[GGA-PBE] ZnSnO3 (space group R3c, No. 161), biaxial ε_∥ = +2%, (0001) plane (remark: doubtful): mean electronic relative permittivity = 5.308, long-wavelength refractive index (mean over directions) = 2.304
[GGA-PBEsol] NaMgAs (space group P4/nmm, No. 129), at a pressure of 2 GPa (remark: doubtful): mean electronic relative permittivity = 7.989
[GGA-PBE] Cs2SiF6 (space group Fm-3m), on the lattice of Rb2SiF6: mean electronic relative permittivity = 2.126, long-wavelength refractive index (mean over directions) = 1.458, birefringence (extraordinary less ordinary index) = 0.000 [expt.: unstrained Cs2SiF6 (Fm-3m): refractive index = 1.38 (at 589.3 nm)]
[r²SCAN] CaSO4 (space group F-43m, No. 216), uniaxial [111] strain of +1%: mean electronic relative permittivity = 1.776, long-wavelength refractive index (mean over directions) = 1.333, birefringence (extraordinary less ordinary index) = 0.002 [expt.: unstrained CaSO4 (anhydrite, Cmcm): electronic permittivity = 2.5 (polycrystal, at optical frequencies), size of the birefringence = 0.044 (single crystal, average value for the natural mineral); unstrained CaSO4 (orthorhombic, Cmcm): refractive index = 1.569 (single value listed)]